DFT results

Bi$_{2}$Al$_{4}$O$_{9}$ (Pbam), -1.5% (001) biaxial strain / PET-OMat-S+D3(BJ) (machine-learned potential) / V/N: 12 A^3/atom [expt.: unstrained Bi2Al4O9 (Pbam): volume 11.90 Å³/atom (diffraction)]
Li$_{2}$Ni$_{3}$NbO$_{8}$ (P6$_{3}$mc), -1.5% (0001) biaxial strain / GGA-PBE / V/N: 10 A^3/atom
CdFeSeTe (R3m) / GGA-PBEsol (remark: not the ground state) / V/N: 27 A^3/atom
Pb2ScTaO6 (Amm2) / GGA-PBEsol / V/N: 14 A^3/atom
Ge2Pb3C3Sn2 (R3m) / SevenNet-0 (machine-learned potential) / V/N: 22 A^3/atom
Zn2AsF (R3m) / GGA-PBEsol / V/N: 16 A^3/atom
PdWTe$_{4}$ (P-3m1) / DFT-LDA / V/N: 25 A^3/atom
La$_{5}$CoSb$_{3}$ (P6$_{3}$/mcm) / GGA-PBE / V/N: 30 A^3/atom
zinc-blende GaP (F-43m), at 3 GPa / DFT-LDA / V/N: 19 A^3/atom [expt.: GaP (F-43m) at ambient pressure: volume 20.24 Å³/atom (diffraction)]
TaSi4C5 (R3m) / GFN1-xTB (tight binding) / V/N: 12 A^3/atom
Ag$_{3}$Zn$_{3}$SnGe (Pm) / MACE-MPA-0 (machine-learned potential) / V/N: 18 A^3/atom
ordered Hf$_{0.25}$Zr$_{0.75}$O$_{2}$ (P-4m2) / PET-OMat-S (machine-learned potential) / V/N: 11 A^3/atom
Ca$_{2}$OI$_{2}$ (Cmmm) / GGA-PBEsol / V/N: 27 A^3/atom
Co2GeSi (P21), +0.75% uniaxial strain along [100] / r²SCAN / V/N: 11 A^3/atom
TaSbO$_{5}$ (I4mm) / r²SCAN / V/N: 18 A^3/atom
LiH$_{2}$OCl (Cmcm), +0.75% (100) biaxial strain / GGA-PBE / V/N: 12 A^3/atom [expt.: unstrained LiH2OCl (Cmcm): volume 11.10 Å³/atom (diffraction)]
CuPt-ordered InGaSb2 (R3m) / GGA-PBEsol / V/N: 32 A^3/atom
Sn$_{6}$PbSi$_{3}$ (Cm) / GGA-PBEsol / V/N: 30 A^3/atom
ordered Sn$_{0.2}$Si$_{0.8}$C (I-4m2), -1.5% (100) biaxial strain / GFN1-xTB (tight binding) / V/N: 11 A^3/atom
CoNiCu (Cm) / MACE-MPA-0 (machine-learned potential) / V/N: 11 A^3/atom
LaRu$_{2}$BiO$_{6}$ (R32) / GGA-PBEsol / V/N: 12 A^3/atom
C54-TiSi$_{2}$, -1% (001) biaxial strain / MACE-MPA-0 (machine-learned potential) / V/N: 14 A^3/atom [expt.: unstrained TiSi2 (Fddd): volume 14.14 Å³/atom (diffraction)]
LiMg (P-6m2), +0.75% biaxial strain in the (10-10) plane / MEAM (force field) / V/N: 21 A^3/atom
Ta$_{5}$NbV$_{2}$C$_{8}$ (P2/m), uniaxial strain ∥ [100]: +1% / PET-MAD-S 1.6 (machine-learned potential) / V/N: 11 A^3/atom
MoCoSi$_{4}$ (R-3m) / MACE-MPA-0 (machine-learned potential) / V/N: 14 A^3/atom
SnSi3 (P3m1), at 1.5 GPa / r²SCAN / V/N: 23 A^3/atom
Mg$_{2}$ZrGeO$_{6}$ (R3) / GGA-PBE / V/N: 11 A^3/atom
Fe$_{3}$Ni$_{4}$ (C2/m), -1% (100) biaxial strain / EAM (force field) / V/N: 11 A^3/atom
InGaAlN3 (Cmc21), at 2.5 GPa / GGA-PBEsol / V/N: 12 A^3/atom
Ti$_{4}$NbN$_{5}$ (R-3m), uniaxial strain ∥ [0001]: +1.6% / PET-OMat-S (machine-learned potential) / V/N: 10 A^3/atom
CsSnBrCl2 (P4/mmm) / GGA-PBEsol / V/N: 35 A^3/atom
rhombohedral GeTe, uniaxial strain ∥ [11-20]: +1% / DFT-LDA / V/N: 26 A^3/atom [expt.: unstrained GeTe (Fm-3m): volume 27.16 Å³/atom (diffraction)]